Simulation summary

At the RS-DDH level, Sr$_{2}$SnF$_{8}$ (space group C2/m, no. 12) shows a calculated band gap of 9.95 eV.

At the mBEEF level, LaFeGe$_{3}$ (space group I4mm, no. 107) shows a calculated band gap of 0.00 eV.

At the PBEsol+D3(BJ) level, CsAgS (space group P6$_{3}$/mmc, no. 194) (remark: without LO-TO splitting) shows a highest zone-center phonon of 238 cm-1.

According to DFT (r2SCAN), MoCoRh$_{5}$Ge (space group Pmmm, no. 47) (remark: without LO-TO splitting) has a highest zone-center phonon of 259 cm-1.

According to LDA+U, ScCu$_{2}$In (space group Fm$\bar{3}$m, no. 225) (in the unit cell of GdCu$_{2}$In) has a calculated band gap of 0.00 eV.

According to TPSS, Cu$_{2}$ZrP$_{2}$ (space group P$\bar{3}$m1, no. 164) (remark: doubtful: it includes the strain energy of another functional's geometry) has a formation energy of -0.65 eV/atom.

At the hybrid DFT (HSE06) level, Cs2SeF2BrCl3 (space group Fmm2) (remark: doubtful: it includes the strain energy of another functional's geometry) shows an energy of mixing from Cs2SeF2Cl4 and Cs2SeF2Br4 in the I4/mmm structure of 2.101 meV/atom.

At the rVV10 level, Zn2SiGeSe6 (space group R3) (-1.5% uniaxial strain along [0001]) shows an energy relative to the unstrained cell of 0.614 meV/atom and a uniaxial stress, positive in tension of -0.574 GPa.

According to DFT (LDA), BiSeBr (space group P21/m) (remark: without LO-TO splitting) has a highest zone-center phonon of 181 cm-1. Experimentally, BiSeBr (Pnma) has a highest zone-centre phonon of 180 cm⁻¹ (film, Raman).

At the hybrid DFT (HSE06) level, MgZrPdAg (space group F$\bar{4}$3m, no. 216) shows an elastic constant C44 of 40.51 GPa, a Poisson's ratio (Hill average) of 0.368, a longitudinal speed of sound in a polycrystal of 4.521 km/s, a transverse speed of sound in a polycrystal of 2.064 km/s and an elastic Debye temperature of 263.4 K.

At the DFT (r2SCAN) level, ordered In$_{0.2}$Al$_{0.8}$P$_{0.2}$As$_{0.8}$ (space group R3m, no. 160) (+3% isotropic strain within the (0001) plane) shows a strain normal to the (0001) plane of -1.428 %.

At the BEEF-vdW level, ZrSnS$_{3}$Se (space group P3m1, no. 156) shows a volume of 26.1 Å³/atom.

According to r²SCAN+D3(BJ), 1T-hafnium disulfide (under 2 GPa) has a change in volume of -4.933 %.

According to MS2, CaSn$_{3}$Se$_{4}$ (space group Cmmm, no. 65) (remark: doubtful: it includes the strain energy of another functional's geometry) has a formation energy of -0.81 eV/atom.

According to hybrid DFT (HSE06), VSn$_{3}$O$_{8}$ (space group Immm, no. 71) has a magnetic moment of 0.08 μB/atom.

At the DFT-PBEsol level, MgGeS$_{3}$ (space group R$\bar{3}$, no. 148) shows a lowest optical phonon at the zone centre (negative if imaginary) of 100.7 cm⁻¹.

According to r²SCAN+rVV10, PtS (space group P42/m) has a volume of 17.0 Å³/atom. Experiment gives PtS (P42/mmc) a volume of 18.36 Å³/atom (diffraction).

At the DFT (r2SCAN) level, WPd$_{2}$ (space group Immm, no. 71) shows a density of 14.74 g/cm³, a mean distance to the nearest neighbour of 2.727 Å, a lattice constant a of 2.756 Å, a lattice constant b of 3.946 Å, a lattice constant c of 8.218 Å and a mean distance from the W site to its 12 nearest neighbours of 2.760 Å.

According to DFT (r2SCAN), BaRhZn$_{2}$ (space group R3m, no. 160) has a volume of 23.6 Å³/atom.

According to DFT-PBEsol, Ir$_{2}$ZnGe (space group P4/mmm, no. 123) (remark: without LO-TO splitting) has a highest zone-center phonon of 252 cm-1.

At the PET-OMAD-S (machine-learned potential) level, PTeS (space group C2/m, no. 12) shows a lowest optical phonon at the zone centre (negative if imaginary) of -87.14 cm⁻¹.

At the DFT (r2SCAN) level, ordered MgS$_{0.25}$Te$_{0.5}$Se$_{0.25}$ (space group Pm, no. 6) shows a formation energy of -1.26 eV/atom.

At the hybrid DFT (HSE06) level, Ir$_{8}$PdPt (space group P4/m, no. 83) (remark: without LO-TO splitting) shows a highest zone-center phonon of 214 cm-1.

According to DFT (r2SCAN), TlSe-type In$_{0.5}$Ga$_{0.5}$Te (+1% isotropic strain within the (110) plane) has a lattice constant a of 8.554 Å, a lattice constant c of 6.853 Å, a density of 5.825 g/cm³, a mean distance to the nearest neighbour of 2.849 Å, a shortest distance from In to its first shell of neighbours of 3.426 Å and a longest distance from In to its first shell of neighbours of 3.630 Å.

According to DFT (LDA), YMn2Ga2C (space group #123) (-2% [100] uniaxial strain) has a density of states within about 0.2 eV of the Fermi level of 0.658 states/eV per atom, a spin polarisation near the Fermi level of -20.96 % and a largest spin moment on one atom of 1.112 μB.

According to PBEsol+U, barium zinc oxysulfide (space group P6$_{3}$mc, no. 186) has a volume of 20.9 Å³/atom. As measured, BaZnOS (Cmcm) has a volume of 19.47 Å³/atom (240 K, diffraction).

According to PET-MAD-S 1.6 (machine-learned potential), Cs$_{2}$CdGeCl$_{6}$ (space group Fm$\bar{3}$m, no. 225) has a formation energy of -1.66 eV/atom.

At the PET-OMat-S (machine-learned potential) level, ordered NiSn$_{1.25}$Ge$_{0.75}$ (space group P$\bar{4}$3m, no. 215) shows a volume of 18.9 Å³/atom.

According to MGGAC, GaAl$_{5}$PAs$_{5}$ (space group P3m1, no. 156) (-1.2% isotropic strain within the (0001) plane) has a calculated smallest direct gap of 2.752 eV.

According to DFT (r2SCAN), PdAl$_{2}$ (space group Fm$\bar{3}$m, no. 225) (+1.2% isotropic strain within the (001) plane) has a density of 5.126 g/cm³, a mean distance to the nearest neighbour of 2.565 Å, a shortest distance from Pd to its first shell of neighbours of 2.565 Å, a longest distance from Pd to its first shell of neighbours of 2.565 Å and a strain normal to the (001) plane of -1.319 %.

At the DFT-PBEsol level, Al$_{6}$PAs$_{5}$ (space group P$\bar{4}$m2, no. 115) shows a static dielectric constant of 11.4.

At the r²SCAN+rVV10 level, HfPd$_{2}$ (space group Fddd, no. 70) shows a density of states within about 0.2 eV of the Fermi level of 0.259 states/eV per atom.